Cs2MnCdBr6 in P-3m1, trigonal, superlattice with 1/1 periodicity by r2SCAN+rVV10 -> net magnetization 0.5 Bohr magnetons per atom
HfVTe4 in P-3m1, trigonal, superlattice with 1/1 periodicity by SCAN+rVV10 -> net magnetization 0.2 Bohr magnetons per atom
full-Heusler TiCo2Sn by WC -> net magnetization 0.5 Bohr magnetons per atom; vs lab value: saturation moment per atom = 0.4925 μB (L2_1 Heusler, 5 K, SQUID magnetometry)
GdLuCu2Si2 in P-3m1, trigonal, superlattice with 1/1 periodicity by SOGGA -> net magnetization 1.2 Bohr magnetons per atom
CsGdSeS in P2/c, 2 + 2 superlattice by HSE06 -> net magnetization 1.8 Bohr magnetons per atom
NaLiTiCrSe4 in P2/m, monoclinic, superlattice with 1/1 periodicity by HSE06 -> net magnetization 0.5 Bohr magnetons per atom
NiCo3Al2 in P4/mmm, tetragonal by PBEsol -> net magnetization 0.4 Bohr magnetons per atom
Ru2Co2Cu2AlGa in P4mm, 2 + 2 superlattice by r2SCAN -> net magnetization 0.5 Bohr magnetons per atom
MnFeIr4Co2 in Pmmm, orthorhombic, superlattice with 1/1 periodicity by vdW-DF-C09 -> net magnetization 0.6 Bohr magnetons per atom
SmCoSi in P4/nmm, tetragonal by PBEsol+SOC -> net magnetization 2.0 Bohr magnetons per atom
Ca2Mn2SbAsH2 in P4mm, 1 + 1 superlattice by LDA (remark: not the ground state) -> net magnetization 0.4 Bohr magnetons per atom
GdYRu2Pd2 in Pmma, orthorhombic, superlattice with 2/2 periodicity by r2SCAN -> net magnetization 1.2 Bohr magnetons per atom